crystal  space group  case  method  remark  result  expt.
orthorhombic LiCaBi  No. 62  (100) surface plane, 11.5 Å film  mBEEF  doubtful: it includes the strain energy of another functional's geometry  surface energy σ 0.86 J/m2  -
CrB-type NbB  No. 63  zinc on the niobium site, 1 in 14  r2SCAN+SOC  -  DOS near EF (about ±0.4 eV) 0.257 states/eV per atom  -
cubic TaWCr2  No. 225  vanadium on the chromium site, 1 in 16  HSE06  doubtful: it includes the strain energy of another functional's geometry  ΔE_sub -0.92 eV  -
Ni2Si3  P63/mmc  -  r2SCAN+rVV10  -  DOS near EF (about ±0.4 eV) 0.263 states/eV per atom  -
monoclinic K4ThO4  No. 12  neutral interstitial oxygen, 27-atom cell  PBEsol  -  net spin magnetisation per cell 2 μB; largest single-site spin moment (m_max) 0.549 μB  -
monoclinic Ti3Ta2C4  No. 12  -  PBEsol  -  volume per atom 11.3 Å3/atom  -
HNiOCl  R3m  (010) surface, 8.1 Å film  HISS  doubtful: the result may have an error that comes from the set-up or the analysis  largest single-site spin moment (m_max) 1.739 μB  -
tetragonal Nb4VGe3  No. 140  -  PET-MAD-S 1.6 (machine-learned potential)  -  formation energy per atom -0.55 eV per atom  -
orthorhombic YSc3Sb4  No. 65  zirconium on the scandium site (site 1 of 2), 1 in 12  PBEsol  -  DOS near EF (about ±0.4 eV) 0.228 states/eV per atom  -
Fe2CoAl  F-43m  (110) surface, 8.0 Å film  PBEsol  -  vacuum work function 4.86 eV  -
monoclinic In6N5As  No. 8  neutral hydrogen at an interstitial site, 36-atom cell, from the pure elements  r2SCAN+D4  -  defect formation enthalpy ΔHf 0.32 eV  -
monoclinic ZrPtSe4  No. 12  -  HSEsol  -  calculated band-gap energy 1.02 eV  -
rhombohedral Mg3ZrCu4  No. 166  molybdenum on the zirconium site, 1 in 4  rev-vdW-DF2  doubtful: it includes the strain energy of another functional's geometry  ΔE_sub 1.82 eV  -
AgCu4Zn5  P4/mmm  (110) surface, 6.0 Å film  r2SCAN+D3(BJ)-ATM  -  calculated band-gap energy 0.00 eV  -
trigonal LiTl2GaF6  No. 164  (11-20) surface plane, 8.8 Å film  HSEsol  doubtful: it includes the strain energy of another functional's geometry  surface energy σ 0.08 J/m2  -
NiAu3  P4/mmm  Cu substituting for Au (next to 12 Au), 1 in 24  r2SCAN  -  lattice constant a 2.911 Å; lattice parameter c 7.346 Å; doped-site bond distance d_avg, averaged over the 12 nearest neighbours 2.862 Å; change in cell volume per atom -1.037 %  -
Hf4ZnN2  P21/m  neutral N interstitial, 28-atom cell, from the pure elements  r2SCAN  doubtful  defect formation enthalpy ΔHf -1.56 eV  -
tetragonal Cs3IrO4  No. 139  sulfur on the oxygen site, 1 in 16  r2SCAN+D3(BJ)-ATM  -  ΔE_sub 1.78 eV  -
monoclinic Au2Ag3  No. 12  -  HSE12s  -  calculated band-gap energy 0.00 eV  -
Y4Au3Al  Pmm2  Cd substituting for Au (site 1 of 3), 1 in 12  HSE06  doubtful: it includes the strain energy of another functional's geometry  ΔE_sub 1.13 eV  -
tetragonal NbNi  No. 123  -  PBEsol  -  lowest zone-centre optic mode frequency (negative when imaginary) 186.6 cm^-1  -
rhombohedral Bi2InFeO6  No. 146  -  PBEsol+SOC  -  largest single-site spin moment (m_max) 3.920 μB; magnitude of the largest atomic orbital magnetic moment 0.019 μB  -
Hf2Si  P-62m  (10-10) surface, 18.8 Å film  PBEsol  -  surface energy σ 2.36 J/m2  -
wolframite-type MgMoO4  P2/c  -  PBEsol  -  mean electronic dielectric constant ε∞ 4.859; polarization-averaged long-wavelength refractive index 2.204  MgMoO4 (C2/m): refractive index = 1.83 (powder, at 589 nm, middle principal value, grain immersion in white light)